Calculated properties

tetragonal Li₂CdSiSe₄ (I4̄) was studied in r2SCAN+rVV10, where its shear modulus equals 15 GPa and its Young's modulus equals 40 GPa.
Within r²SCAN, the (001) face of tetragonal Na₂Au₅Sn₃ (P4̄m2) (slab: large) is found to have an adsorption energy of O by r2SCAN of 0.44 eV.
Within r2SCAN+rVV10, triclinic ReSb₇Te₁₆F₄₈ (P1) is found to have a shear modulus of 6 GPa and a Young's modulus of 18 GPa.
Within r²SCAN, orthorhombic ErTa₂N₄ (Cmcm) is found to have a volume of 11.5 Å³ per atom.
orthorhombic MgIr₆Ga₅ (Cmmm) was studied in r²SCAN, where its theoretical band gap equals 0.00 eV.
trigonal La₇RhTi₈Sb₈O₄₈ (P312) was studied in r2SCANh, where its volume equals 13.0 Å³ per atom.
Within r²SCAN, monoclinic Zr₂ON₂ (C2/m) is found to have a volume of 12.2 Å³ per atom.
Within r²SCAN, the (210) face of A15 V₃Sb is found to have a work function of 4.21 eV.
orthorhombic TiAg₂₀Au₁₅ (Pmm2) was studied in GGA-PBEsol, where its magnetic moment equals 0.00 μB per atom.
Within r²SCAN, interstitial magnesium in tetragonal Co₄Ni₁₅Ge (P4/mmm) (remark: with one Co atom pushed out of its site) is found to have a voltage for one added Mg atom of -1.69 V and a volume that one added Mg atom takes up of 22.4 Å³.
Within r²SCAN, YTh5 (Cmmm) is found to have a volume of 32.2 Å³ per atom.
rhombohedral Sc₃Fe₇B₂ (R3̄m) was studied in r²SCAN, where its shear modulus equals 89 GPa and its Young's modulus equals 222 GPa.
Within r²SCAN, Ga2MoO6 (P42/mnm) (gap: HSE06, wavelength: 589, thickness: 500) is found to have a theoretical Kane energy of the transition across the least direct gap of 0.00 eV.
Within r2SCAN+rVV10, NaPaO3 (Pm-3m) is found to have a shear modulus of 60 GPa and a Young's modulus of 159 GPa.
The (111) face of tetragonal Nb₅Ga₂Sb (I4/mcm) was studied in r²SCAN, where its surface energy equals 2.22 J/m².
orthorhombic Y₃CrC₃ (Cmcm) was studied in r2SCAN+rVV10, where its formation energy equals -0.44 eV per atom.
Zr31TiN32 (Pm-3m) was studied in GGA-PBEsol, where its volume equals 11.7 Å³ per atom.
Within r2SCAN+rVV10, the (112̄2) face of hexagonal La₅Ge₃N (P6₃/mcm) is found to have a work function of 2.85 eV.
orthorhombic DyCu₇Al₅ (Imm2) was studied in r²SCAN, where its formation energy equals -0.26 eV per atom.
monoclinic Pd₂Pt₈Zn (C2/m) was studied in r²SCAN, where its bulk modulus equals 242 GPa.
Within r2SCAN+rVV10, trigonal CsK₂Sc(PO₄)₂ (P3̄m1) is found to have a theoretical band gap of 4.77 eV.
The (110) face of tetragonal CePtSi (I4₁md) was studied in r²SCAN, where its surface energy equals 1.24 J/m².
In experiments on CaCd2Sb2 (P-3m1), the volume is 28.44 Å³/atom (diffraction). Within r2SCAN+rVV10, trigonal CaCd₂Sb₂ (P3̄m1) is found to have a volume of 28.4 Å³ per atom.
Within r²SCAN, tetragonal ZrTaSi (I4/mmm) is found to have a density of 9.16 g/cm³, an energy above competing phases of 17 meV/atom, a cohesive energy of 6.87 eV/atom and a states at Fermi level of 0.45 per eV per atom.
CsCl-type LuCd was studied in r²SCAN, where its magnetic moment equals 0.00 μB per atom.
Experimentally, SnNb2O6 (C2/c) has a band gap of 2.4 eV. Within HSE, SnNb2O6 (C2/c) is found to have a theoretical band gap of 2.65 eV.
The (310) face of tetragonal Lu₂Cu₂Sn (P4/mbm) was studied in r²SCAN, where its work function equals 3.91 eV.
As measured, FeAsO4 (P21/c) has a volume of 12.36 Å³/atom (diffraction). monoclinic FeAsO4 (P21/c) was studied in HSE, where its volume equals 12.7 Å³ per atom.
Within r2SCAN+rVV10, a neutral mercury vacancy in triclinic HgIn₆Te₄ (P1̄) is found to have a change of the net moment by a vacancy of 0.00 μB.
Within r²SCAN, the (112) surface of ZrAl3-type Pd3Tl (I4/mmm) is found to have a work function of 4.48 eV.
cubic La₄Zn₂O (Fd3̄m) was studied in r²SCAN, where its shear modulus equals 23 GPa and its Young's modulus equals 60 GPa.
cubic CsVN₂ (Fd3̄m) was studied in r²SCAN, where its formation energy equals -0.96 eV per atom.